DFT results

indium disilicate in C2/m, pressurized to 3 GPa / HSE06@PBE / computed min. direct gap 4.841 eV
BiSbSTe$_{2}$ in Cm, +1.6% (100) biaxial strain / DFT (LDA) / computed min. direct gap 0.186 eV
Ga$_{3}$AsSb$_{2}$ in I$\bar{4}$m2 / PBEsol0 / computed min. direct gap 1.251 eV
GeSi$_{3}$O$_{8}$ in P3, +2.4% (0001) biaxial strain / PBE0@PBE / computed min. direct gap 7.370 eV
CdSnO$_{2}$ in Cm, at the lattice parameters of SnZnO$_{2}$ / HSE06@PBE / computed min. direct gap 2.367 eV
Ruddlesden-Popper Ba2PbO4 in I4/mmm / LAK / computed min. direct gap 2.005 eV
Sn$_{2}$Ge$_{2}$SSe$_{3}$ in Pm, pressurized to 2 GPa / PBEsol0 / computed min. direct gap 1.899 eV
gallium orthophosphate in I$\bar{4}$ / GLLB-SC / computed min. direct gap 8.309 eV [expt.: GaPO4 (P3121): band gap 7.1 eV]
Zn$_{2}$SSe in P$\bar{4}$m2 / DFT (PBE) / computed min. direct gap 1.494 eV
BaCaTi2O6 in P4/mmm / HSE03 / computed min. direct gap 3.160 eV
cubic lanthanum aluminum oxide, under uniaxial strain of -1.6% in the [111] direction / PW91 / computed min. direct gap 3.539 eV [expt.: unstrained LaAlO3 (perovskite, R-3c): band gap 5.6 eV]
cubic cesium tin tribromide in Pm$\bar{3}$m / DFT (r2SCAN) / computed min. direct gap 0.685 eV